{"compound": "cubic HfO2", "space_group": "Fm-3m", "system": "at 9 GPa", "experiment": "HfO2 (Fm-3m) at ambient pressure: volume 11.15 Å³/atom (diffraction)", "method": "SevenNet-l3i5 (machine-learned potential)", "cell volume per atom [Å³/atom]": 11}
{"compound": "ordered Hf0.75Zr0.25O2", "space_group": "C2/m", "system": "-3% biaxial strain in the (001) plane", "method": "LDA", "cell volume per atom [Å³/atom]": 12}